Computed values

Within PBEsol, the (010) surface of Ge2STe (Cm) (6.0 Å film) (remark: doubtful: it includes the strain energy of another functional's geometry) is found to have a γ_surf of 0.4 J/m².
Within PBEsol, an Y2AlSi2(100) slab (Immm) (8.1-Å-thick slab) is found to have a vacuum work function of 3.7 eV.
a PtInAl(110) slab (F-43m) (11.0-Å-thick slab) was studied in PET-MAD-S 1.6 (machine-learned potential), where its γ_surf equals 1.1 J/m².
ordered GeS1.75Se0.25 (P3m1) was studied in PBEsol+D3, where its computed E_g equals 0.0 eV.
Within SevenNet-l3i5 (machine-learned potential), an AgBiOTe(100) slab (P4/nmm) (8.1-Å-thick slab) is found to have a γ_surf of 0.3 J/m².
A neutral Ti interstitial in Ti (Fm-3m) (27-atom cell, from the pure elements) was studied in r2SCAN, where its ΔE_f equals 3.3 eV.
Neutral Al on the Ru site (Al_Ru) in RuNiAl2 (Fm-3m) (relative to the pure elements, supercell of 32 atoms) was studied in PBE (remark: doubtful: it includes the strain energy of another functional's geometry), where its ΔE_f equals 2.0 eV.
an ordered Zr0.5Ti0.5Si(010) slab (Pmc21) (5.2-Å-thick slab) was studied in RPBE (remark: doubtful: it includes the strain energy of another functional's geometry), where its γ_surf equals 2.2 J/m².
A neutral Be monovacancy (V_Be) (site 5 of 5) in Be5ZnO6 (Cm) (simulation box of 36 atoms) was studied in LDA, where its largest local magnetic moment (spin contribution) equals 0.244 μB.
Within PBE, substitutional Co on the Cu site (Co_Cu) in CuGaTe2 (R-3m) (on 1 of 7 sublattice sites) is found to have a D(E) averaged from about 0.4 eV below to about 0.4 eV above E_F of 0.521 states/eV per atom.
Within PBE, neutral Cr on the Fe site (Cr_Fe) in CrFeB4 (P-6m2) (simulation box of 24 atoms) is found to have a D(E) averaged from about 0.4 eV below to about 0.4 eV above E_F of 0.443 states/eV per atom.
In the lab, Cu2SnS3 (Cc) shows a formation enthalpy of -264 kJ/mol (from its formation enthalpy from sulphides). Cu2SnS3 (Cc) was studied in PBE (remark: doubtful: it includes the strain energy of another functional's geometry), where its formation enthalpy equals -0.3 eV atom⁻¹.
Within PBE, a MgSnN2(11-20) slab (P3m1) (5.2-Å-thick slab) is found to have an ionisation energy of 5.1 eV.
Within PBEsol, a neutral Hf interstitial in HfO2 (P42/nmc) (under +3% of biaxial strain in the (001) plane, 24-atom cell) is found to have a largest host-atom relaxation distance of 0.210 angstrom.
The (010) surface of Sc3Al2N5 (Immm) (8.9 Å film) was studied in PBE, where its γ_surf equals 1.0 J/m².
ordered ZnS0.5Te0.5 (P3m1) was studied in PBE, where its a equals 4.111 angstrom, its unit-cell parameter c equals 6.755 angstrom, its calculated density equals 4.878 g/cc, its average nearest-neighbor distance equals 2.442 angstrom and its average distance from S to its 4 nearest neighbors equals 2.438 angstrom.
A neutral Cr monovacancy (V_Cr) (6-fold site) in Cr2F5 (C2/c) (in the chromium-rich limit, using a cell of 28 atoms) was studied in PBEsol, where its ΔE_f equals 1.7 eV.
Within PBE+D3(BJ), a sheet of W2Se3S (Cm) (1 layer) is found to have an average nearest-neighbor distance of 2.473 angstrom, a vertical height h between the lowest and highest atoms of 3.425 angstrom, an a of 3.254 angstrom and a b-axis lattice constant of 5.631 angstrom.
Within PBEsol, In2AlAs3 (Pm) (remark: doubtful: the gap is so narrow that the bands may be inverted) is found to have a conduction-band effective mass of 0.03 m0.
a C54 TiSi2(100) slab (3.6-Å-thick slab) was studied in PBE, where its average nearest-neighbor distance equals 2.460 angstrom, its geometric slab thickness excluding atomic radii equals 2.202 angstrom and its minimum nearest-neighbour distance equals 2.444 angstrom.
As measured, ZrBr4 (cubic, Pa-3) has a formation enthalpy of -759.8 kJ/mol (298 K). Within SCAN, ZrBr4 (P2/c) (remark: doubtful: it includes the strain energy of another functional's geometry) is found to have a formation enthalpy of -1.7 eV atom⁻¹.
Within PBEsol, neutral interstitial Y (Y_i) in Y2AlInN4 (R3m) (relative to the pure elements, supercell of 32 atoms) (remark: doubtful) is found to have a ΔE_f of 3.0 eV.
Experimentally, PbSe (Fm-3m) has a density of 8.3 g/cm³. PbSe (I4/mmm) was studied in rev-vdW-DF2, where its a equals 4.367 angstrom, its unit-cell parameter c equals 6.153 angstrom, its calculated density equals 8.101 g/cc, its average nearest-neighbor distance equals 3.076 angstrom and its average distance from Pb to its 6 nearest neighbors equals 3.084 angstrom.
Substitutional Co on the Ni site (Co_Ni) in rammelsbergite (NiAs2) (on 1 of 8 sublattice sites) was studied in LAK (remark: doubtful: it includes the strain energy of another functional's geometry), where its substitution energy E_sub equals 0.2 eV.
Within SevenNet-0 (machine-learned potential), HfTiSi2 (P21/m) is found to have a volume per atom of 16 Å³/atom.
Within PBE, the (10-10) surface of PdCo2 (P63/mmc) (10.9 Å film) is found to have a vacuum work function of 4.4 eV.
Within RPBE, Al2NP (R3m) (remark: doubtful: it includes the strain energy of another functional's geometry) is found to have a formation enthalpy of -0.6 eV atom⁻¹.
TiVO4 (Cmmm) was studied in PBEsol, where its D(E) averaged from about 0.2 eV below to about 0.2 eV above E_F equals 0.461 states/eV per atom, its DOS spin polarization near E_F equals 97.40 % and its largest local magnetic moment (spin contribution) equals 0.735 μB.
Within PET-OMAD-S (machine-learned potential), neutral Ge on the Te site (Ge_Te) (next to 3 Sc) in Ge2Sc2Te5 (P-3m1) (relative to the pure elements, supercell of 36 atoms) (remark: doubtful: it includes the strain energy of another functional's geometry) is found to have a ΔE_f of 3.1 eV.
YNiRh4 (Cmmm) was studied in SevenNet-l3i5 (machine-learned potential), where its G_Hill equals 62.15 GPa, its Young's modulus (Voigt–Reuss–Hill average) equals 167.3 GPa, its max. Γ phonon freq. (computed cell) equals 265.2 1/cm, its Poisson's ratio (Voigt–Reuss–Hill average) equals 0.346, its longitudinal wave velocity of the polycrystalline aggregate equals 5.327 km/s and its S-wave velocity of the polycrystalline material equals 2.584 km/s.
A 2D form of Bi3SbSe3Te3 (Cm) (2-layer) was studied in r2SCAN+D3(BJ), where its cleavage energy equals 0.3 J/m².
an Al(001) slab (10.0-Å-thick slab) was studied in MS2 (remark: doubtful), where its D(E) averaged from about 0.2 eV below to about 0.2 eV above E_F equals 0.418 states/eV per atom.